{"formula": "calcium indate", "sg": "Cmcm", "xc": "mTASK", "theoretical energy gap [eV]": 3.29, "experiment": "CaIn2O4 (orthorhombic, Pnma): band gap = 3.88 eV (powder, diffuse reflectance)"}
{"formula": "BaPbWO6", "sg": "P312", "xc": "HSE06 hybrid DFT", "theoretical energy gap [eV]": 2.64}
{"formula": "Zr3CN2", "sg": "Immm", "xc": "GGA-PBEsol", "theoretical energy gap [eV]": 0.00}
{"formula": "Sr2Ir3Cu", "sg": "R-3m", "xc": "HISS", "theoretical energy gap [eV]": 0.00}
{"formula": "VGaF6", "sg": "R-3", "case": "+2.25% biaxial strain in the (0001) plane, other dimensions held", "xc": "HSE06 hybrid DFT", "theoretical energy gap [eV]": 3.69}
{"formula": "CaRhAg", "sg": "Imma", "xc": "HSE06 hybrid DFT", "theoretical energy gap [eV]": 0.00}
{"formula": "Fe5Ga", "sg": "C2/m", "case": "+2.4% [010] uniaxial strain", "xc": "PBEsol+DMFT", "theoretical energy gap [eV]": 0.00}
{"formula": "Ba3P2O8", "sg": "R-3m", "xc": "HSE06 hybrid DFT", "theoretical energy gap [eV]": 7.00}
{"formula": "Zr2Ru", "sg": "I4/mmm", "xc": "SCAN", "theoretical energy gap [eV]": 0.00}
{"formula": "SnSiO4", "sg": "Cmmm", "xc": "HISS", "theoretical energy gap [eV]": 5.42}
{"formula": "YAgSe2", "sg": "P2/m", "xc": "RS-DDH", "theoretical energy gap [eV]": 2.50}
{"formula": "CsRb2P", "sg": "Fm-3m", "case": "same cell size and shape as CsRb2As", "xc": "HSE12s", "theoretical energy gap [eV]": 1.23}
{"formula": "Ca4Mn4Sn3Ge", "sg": "I4mm", "xc": "HSEsol", "remark": "not the ground state", "theoretical energy gap [eV]": 0.00}
{"formula": "AlSH", "sg": "P1", "xc": "r2SCAN meta-GGA", "theoretical energy gap [eV]": 2.32}
{"formula": "In4AlN4Sb", "sg": "R3m", "xc": "LAK", "theoretical energy gap [eV]": 0.00}
{"formula": "Ag3VSSe3", "sg": "R3m", "xc": "GGA-PBEsol", "theoretical energy gap [eV]": 0.61}